Computed values

* Cs3(NO3)I2 [P21/m]: r²SCAN+rVV10 volume 30.8 Å³/atom
* skutterudite UPt$_{4}$Ge$_{12}$: PBEsol, at 300 K with vibrations volume at 300 K with vibrations by PBEsol 18.67 Å³ per atom
* MgBi [P4/nmm]: r²SCAN formation energy -0.07 eV/atom
* BaAlSi [P-6m2]: r²SCAN net magnetic moment 0.00 μB/atom
* LaPdPt$_{2}$Au$_{2}$ [Cmmm]: r²SCAN net magnetic moment 0.00 μB/atom
* SiAsH [P2$_{1}$/m]: r²SCAN+rVV10 calculated least direct gap 1.48 eV
* Li$_{5}$OBr$_{3}$ [Immm]: GGA-PBEsol electronic permittivity 3.53, lowest optical vibration at Γ 50 cm⁻¹, highest vibration at Γ, with the longitudinal shift 578 cm⁻¹, mean frequency of the polar vibrations 88 cm⁻¹
* NbON [I4$_{1}$md]: DD-r²SCANH with spin-orbit coupling calculated band gap 2.21 eV; vs measured: NbON (P21/c): optical gap 2.1 eV (at an unstated temperature, on a film)
* Cs$_{2}$PbF$_{4}$ [Aea2]: r²SCAN net magnetic moment 0.00 μB/atom
* alpha-NaAlO$_{2}$: r²SCAN formation energy -2.79 eV/atom; vs measured: NaAlO2 (Pna21): formation enthalpy -1133 kJ/mol, or -2.936 eV/atom (298 K)
* LiAs [P2$_{1}$2$_{1}$2$_{1}$]: r²SCAN mean electron effective mass 0.67 m_e
* CuMgAsSe$_{4}$ [I-4]: r²SCAN+rVV10 net magnetic moment 0.00 μB/atom
* KNbO2 [P63/mmc]: r²SCAN+rVV10 formation energy -2.39 eV/atom
* tetragonal MnCuAs: GGA-PBE formation energy -0.05 eV/atom
* Cd(OH)$_{2}$ [Cm]: the Bethe-Salpeter equation (on r²SCAN's bands) binding energy of the lowest singlet exciton by the Bethe-Salpeter equation 0.435 eV, height of the lowest singlet exciton above the lowest triplet 39.6 meV
* PtIn$_{2}$ [Fm-3m]: GGA-PBEsol phonon-limited resistivity at 300 K along the best direction, with spin-orbit coupling 6.36 μΩ cm, ratio of the highest to the lowest resistivity by direction, with spin-orbit coupling 1, phonon-limited resistivity at 77 K by Ziman's formula, with spin-orbit coupling 1.27 μΩ cm, rise of the phonon-limited resistivity with temperature at 300 K, with spin-orbit coupling 0.35 % per K, Drude lifetime of the electrons at 300 K, with spin-orbit coupling 13.6 fs, plasma energy in PBEsol, with spin-orbit coupling 7.51 eV